Formula, Space group, Theory, Result, measured
NbPtS₂Se₂, "Pm, no. 6", rVV10, lowest Γ-point phonon frequency excluding acoustic modes (imaginary reported as negative) 85.51 cm⁻¹, -
La₂Pd₂Te, "P4/mbm, no. 127", MACE-MPA-0 (machine-learned potential), volume 26 Å³ per atom, -
ordered In₀.₅Ga₀.₅N, "P4̄m2, no. 115", OFR2, calculated widest band gap in the vicinity of the Fermi level 0.252 eV; calculated energy separation between the highest filled and lowest empty states 0.252 eV, "In0.5Ga0.5N (alloy, wurtzite, P63mc): band gap = 1.75 eV (film, 295 K, optical absorption)"
La8As2PNS3, C2/m, r2SCAN meta-GGA, density ρ 5.544 g/cc; mean nearest-neighbour (NN) spacing 2.844 angstrom; a-axis lattice constant 14.52 angstrom; unit cell dimension b 8.448 angstrom; lattice parameter c 8.362 angstrom; cell angle beta (conventional cell) 125.0 degrees, -